{"compound": "W2MoSi6", "space_group": "C2/m, No. 12", "system": "+1.5% [100] uniaxial strain", "method": "GGA-PBEsol", "longest Si–neighbour distance in the first coordination sphere [Å]": 2.654, "average transverse strain [%]": -0.248}
{"compound": "In2GaAlO6", "space_group": "Cm, No. 8", "system": "(001) plane strained biaxially by +2%", "method": "r²SCAN", "harmonic average of the effective mass of holes over crystal directions [m0]": 2.420, "E(ε) − E(0) [meV atom⁻¹]": 6.385, "avg. in-plane stress (+ = tension) [GPa]": 4.509}
{"compound": "MgNiO2", "space_group": "R-3m", "system": "+2.4% biaxial strain in the (0001) plane, other dimensions held", "method": "GGA-PBEsol", "average nearest-neighbor distance [Å]": 2.119, "min. Ni–1NN distance [Å]": 2.118, "longest Ni–neighbour distance in the first coordination sphere [Å]": 2.118}
{"compound": "Pt3S2Se4", "space_group": "P-3m1, No. 164", "method": "PBE+D3(BJ)", "ΔEf [eV/atom]": -0.4}
{"compound": "Co4GeSi3", "space_group": "R3", "method": "PBE+rVV10L", "average volume per atom [Å³ per atom]": 11}
{"compound": "NbS", "space_group": "P-6m2, No. 187", "method": "WC", "calculated VBM–CBM gap [eV]": 0.0}
{"compound": "TaTi3Si4", "space_group": "Pmmm, No. 47", "system": "+1.6% [100] uniaxial strain", "method": "GGA-PBEsol", "average volume per atom [Å³ per atom]": 15}
{"compound": "fcc Ir", "method": "PW91", "mean density of states in a window of roughly ±0.2 eV centred on EF [states/eV per atom]": 0.967, "average Fermi velocity [10⁵ m/s]": 7.573}
{"compound": "MnFeNi", "space_group": "Cm", "system": "+0.75% uniaxial strain along [010]", "method": "MEAM (force field)", "E(ε) − E(0) [meV atom⁻¹]": 0.311, "axial stress under uniaxial loading (tensile positive) [GPa]": 1.160}
{"compound": "Be2BVO6", "space_group": "R3", "method": "rev-vdW-DF2", "calculated smallest direct gap [eV]": 3.024}
{"compound": "InAl3P4", "space_group": "R3m", "system": "-0.75% biaxial strain in the (10-10) plane", "method": "mBJ", "harmonic average of the effective mass of holes over crystal directions [m0]": 0.440}
{"compound": "CdZnTe2", "space_group": "P-4m2, No. 115", "system": "(110) plane strained biaxially by -2.4%", "method": "r²SCAN", "lowest optical-branch frequency at the BZ center (negative for an imaginary mode) [1/cm]": 42.89}
{"compound": "Li3NbO4", "space_group": "Pnma, No. 62", "method": "GGA-PBEsol", "electron band mass [m0]": 0.74}
{"compound": "W3MoSe8", "space_group": "P-6m2, No. 187", "system": "(0001) plane strained biaxially by -3%", "method": "LAK", "harmonic average of the effective mass of holes over crystal directions [m0]": 0.610}
{"compound": "YPb2", "space_group": "P6/mmm", "experiment": "YPb2 (phase not stated): formation enthalpy -111.7 kJ/mol, or -0.3859 eV/atom (direct isoperibol calorimetry)", "method": "BLYP", "ΔEf [eV/atom]": -0.2}
{"compound": "Cu6STe5", "space_group": "Pmm2, No. 25", "method": "LDA", "remark": "doubtful: it includes the strain energy of another functional's geometry", "ΔEf [eV/atom]": -0.1}
{"compound": "TlPbI3", "space_group": "Pm-3m, No. 221", "method": "r²SCAN", "electron band mass [m0]": 0.17}
{"compound": "PbSiO3", "space_group": "Pm-3m, No. 221", "method": "GGA-PBE", "remark": "doubtful", "static dielectric constant κ": 120}
{"compound": "L12 Pt3Fe", "space_group": "Pm-3m, No. 221", "experiment": "volume 14.42 Å³/atom (diffraction)", "method": "LDA", "remark": "not the ground state", "average volume per atom [Å³ per atom]": 14}
{"compound": "rock salt GeSe", "space_group": "Fm-3m, No. 225", "experiment": "GeSe (Pnma): volume 22.57 Å³/atom (diffraction)", "method": "PET-OMAD-S (machine-learned potential)", "average volume per atom [Å³ per atom]": 21}
{"compound": "thortveitite-type Mn2P2O7", "space_group": "C2/m, No. 12", "system": "(100) plane strained biaxially by +1%", "method": "AM05", "net magnetization [Bohr magnetons per atom]": 0.9}
{"compound": "ZrGeO4", "space_group": "I-4m2", "method": "MACE-MPA-0+D3(BJ) (machine-learned potential)", "elastic constant C44 [GPa]": 45.28, "Poisson's ratio (Hill)": 0.358, "isotropic aggregate VP [km s⁻¹]": 7.008, "polycrystalline transverse sound velocity [km s⁻¹]": 3.294, "Debye temperature from elastic constants [K]": 472.3}
{"compound": "Mg4GeSiO8", "space_group": "P3m1, No. 156", "method": "rigid-ion Morse (force field)", "average volume per atom [Å³ per atom]": 11}
{"compound": "WMoO6", "space_group": "Amm2", "system": "+3% uniaxial strain along [010], other dimensions held", "method": "GGA-PBE", "remark": "doubtful", "harmonic average of the effective mass of holes over crystal directions [m0]": 1.768}